Calculated properties

| Formula | Symmetry | Case | Method | Remark | Volume [Å³/atom] | observed |
|---|---|---|---|---|---|---|
| ordered Ga0.5Al0.5N | P4/mmm | (001)-plane biaxial strain: +0.8% | LDA | - | 8.8 | - |
| intermetallic MgIn | P4/mmm | - | PET-OMat-S (machine-learned potential) | doubtful: it relaxed to a cell whose proportions differ from the given one's by over 8% | 23.5 | volume = 23.03 Å³/atom (diffraction) |
| spinel In2NiS4 | - | -0.75% [111] uniaxial strain | SevenNet-0 (machine-learned potential) | - | 21.1 | - |
| Al6AsP5 | C222 | - | PET-OMAD-S (machine-learned potential) | - | 20.8 | - |